Simulation summary

BLYP run on cobalt triantimonide (space group Im3̄, No. 204) finished: isotropic shear modulus = 50.0 GPa, isotropic Young's modulus = 120 GPa, isotropic Poisson's ratio = 0.204, elastic constant C11 = 148 GPa, elastic constant C12 = 27.7 GPa, elastic constant C13 = 27.7 GPa; vs observed: shear modulus = 61 GPa (skutterudite, 298 K, 99% dense), Young's modulus = 136 GPa (skutterudite, 298 K, 99% dense), Poisson's ratio = 0.23 (skutterudite, 298 K, 99% dense)
PBE+D3 run on wurtzite beryllium oxide (space group P6₃mc, No. 186) finished: isotropic shear modulus = 159 GPa, isotropic Young's modulus = 383 GPa, isotropic Poisson's ratio = 0.207, elastic constant C11 = 444 GPa, elastic constant C12 = 124 GPa, elastic constant C13 = 86.3 GPa; vs observed: shear modulus = 161.8 GPa (polycrystal, 298 K), Young's modulus = 310 GPa (ceramic, 98% BeO), Poisson's ratio = 0.26 (ceramic, 99.5% BeO), C11 = 460.6 GPa (single crystal, 300 K), C12 = 126.5 GPa (bromellite, single crystal), C13 = 88.4 GPa (bromellite, single crystal)
HSEsol run on α-potassium nitrate (space group Pnma, No. 62) finished: volume = 15.5 Å³/atom; vs observed: volume = 15.96 Å³/atom (298 K, diffraction)
r2SCAN0 run on Nb3Ir (space group Pm-3n) finished: volume = 16.9 Å³/atom; vs observed: volume = 16.89 Å³/atom (diffraction)